Task: estimate the DFT (r2SCAN) result for TaCrAl6 (P4/mmm) (remark: doubtful).
Answer: bulk modulus B0 122 GPa

Q: What does DFT (PBEsol) give for MnFe2PtCo2 (P4mm) (remark: doubtful)?
A: The net magnetization is 0.00 μB/atom.

Task: estimate the DFT (r2SCAN) result for AuPd3 (Cmmm).
Answer: isotropic aggregate VS 1.652 km s⁻¹ and θD from the mean sound velocity 223.0 K

Q: What does MACE-MPA-0 (machine-learned potential) give for Ca5Al4Sn (P4/mmm)?
A: The bulk modulus B0 is 37 GPa.

Task: estimate the hybrid DFT (HSE06) result for FeSeO (P2_1/c) (5 GPa).
Answer: cell volume per atom 11.7 Å^3/atom

Measurements on FeGaO3 (Pna21) find an ordered moment of 4.5 μB (for Fe, Fe2 site).
Task: estimate the LDA+U result for FeGaO3 (P6_3/mmc) (spin spiral with a rotation angle of 90°).
Answer: maximum site-projected spin moment 4.284 μ_B

Task: estimate the HSEsol result for Nb5Pd2 (I4/mmm).
Answer: calculated energy band gap 0.00 eV

Q: What does MACE-MPA-0 (machine-learned potential) give for VCo5Al2 (R-3m)?
A: The bulk modulus B0 is 207 GPa.

Task: estimate the MACE-MPA-0 (machine-learned potential) result for NaLiRu2Se6 (C2).
Answer: wavenumber of the lowest-lying optical phonon at the Brillouin zone centre (negative if imaginary) 49.26 cm-1

Task: estimate the SevenNet-0 (machine-learned potential) result for NbNi3 (R-3m).
Answer: wavenumber of the lowest-lying optical phonon at the Brillouin zone centre (negative if imaginary) 90.42 cm-1

Q: What does SOGGA give for CsTlAg2Br4 (I222)?
A: The heat of formation is -0.84 eV per atom.

Q: What does MS-B86bl give for ScIrCoGe (F-43m) (15 GPa)?
A: The density of states within about 0.2 eV of the Fermi energy is 0.273 states/eV per atom, the average vF is 5.141 10⁵ m/s, the spin polarization near the Fermi level is 91.13 % and the maximum site-projected spin moment is 1.158 μ_B.

Task: estimate the DFT (r2SCAN) result for Fe4PtMn4 (I4/mmm).
Answer: density of states within about 0.2 eV of the Fermi energy 0.525 states/eV per atom, spin polarization near the Fermi level -43.19 % and maximum site-projected spin moment 3.769 μ_B

Q: What does HSE06+D3 give for C2H6Zn (P2_1/c) (3 GPa)?
A: The calculated energy band gap is 5.26 eV.

Task: estimate the DFT (r2SCAN) result for BaCaRuInO6 (F-43m) (remark: not the ground state; doubtful).
Answer: directional harmonic mean hole mass ⟨1/mh*⟩⁻¹ 1.931 mₑ

In experiments on CuTi (amorphous), the Young's modulus is 96.7 GPa (293 K).
Q: What does DFT (r2SCAN) give for B2 CuTi (Pm-3m)?
A: The density of states within about 0.2 eV of the Fermi energy is 0.555 states/eV per atom, the average vF is 3.996 10⁵ m/s, the spin polarization near the Fermi level is -11.54 %, the arithmetic mean of the Voigt and Reuss shear moduli is 47.77 GPa, the E_VRH is 128.5 GPa and the second-order elastic constant C11 is 171.5 GPa.

Task: estimate the PET-OMat-S (machine-learned potential) result for ordered InAs0.25Sb0.75 (I-42m).
Answer: second-order elastic constant C44 26.06 GPa, VRH Poisson's ratio 0.286, calculated Vickers hardness (empirical relation) 2.840 GPa, aggregate compressional wave velocity VP 3.418 km s⁻¹, isotropic aggregate VS 1.870 km s⁻¹ and θD from the mean sound velocity 190.3 K

Task: estimate the DFT (LDA) result for MoSeTe (Cm) (-1.5% (100) biaxial strain, out-of-plane dimension fixed).
Answer: calculated energy band gap 0.70 eV

Q: What does TASK give for Hf2PtTe6 (R-3)?
A: The calculated energy band gap is 0.35 eV.

Task: estimate the DFT (r2SCAN) result for Co8InSiAl6 (Fmmm) (ferromagnetic configuration).
Answer: net magnetization 0.18 μB/atom

Task: estimate the PET-OMat-S (machine-learned potential) result for AgScS2 (P3m1) (remark: without LO-TO splitting).
Answer: highest Γ-point phonon frequency 341 cm-1

Task: estimate the SCAN result for Ti5Al11 (P4mm).
Answer: density of states within about 0.4 eV of the Fermi energy 0.438 states/eV per atom

Task: estimate the AM05 result for KHgPS4 (I-4).
Answer: heat of formation -0.46 eV per atom

Task: estimate the DFT (PBEsol) result for ordered Mg0.5Cd0.25Zn0.25Te (Cm) (uniaxially strained by -0.5% along [001]).
Answer: electron effective mass m* 0.13 mₑ

In the lab, Li2GeO3 (Cmc21) shows a volume of 10.66 Å³/atom (diffraction).
Q: What does SevenNet-0+D3(BJ) (machine-learned potential) give for Li2GeO3 (Cmc2_1)?
A: The cell volume per atom is 10.7 Å^3/atom.

Q: What does r2SCAN+rVV10 give for YCoIr4 (Cmmm) (5 GPa)?
A: The density of states within about 0.2 eV of the Fermi energy is 1.223 states/eV per atom.

Experimentally, CaB2O4 (Pccn) has a volume of 10.35 Å³/atom (diffraction).
Q: What does DFT (r2SCAN) give for CaB2O4 (I4/m)?
A: The cell volume per atom is 9.8 Å^3/atom.

Q: What does GAM give for BaCd2Pd (Cmcm) (same cell size and shape as BaMg2Pd) (remark: doubtful: the k-mesh, or the interpolation on it, may be too coarse)?
A: The density of states within about 0.2 eV of the Fermi energy is 0.526 states/eV per atom.

Q: What does DFT (LDA) give for In2GaTeSe2 (Cm) (remark: doubtful: it includes the strain energy of another functional's geometry)?
A: The heat of formation is -0.42 eV per atom.

Q: What does DFT (r2SCAN) give for CdFeC2O6 (R-3) (opposite spins on successive (0001) layers)?
A: The ρ is 4.555 g/cm3 and the avg. NN distance rNN is 1.472 Å.

Task: estimate the hybrid DFT (HSE06) result for Ca3MoO6 (C2/m) (remark: doubtful).
Answer: directional harmonic mean hole mass ⟨1/mh*⟩⁻¹ 5.832 mₑ

Q: What does hybrid DFT (HSE06) give for Mn3Al2B2 (Cmmm) (spins ferromagnetic) (remark: doubtful: it includes the strain energy of another functional's geometry)?
A: The heat of formation is 0.13 eV per atom.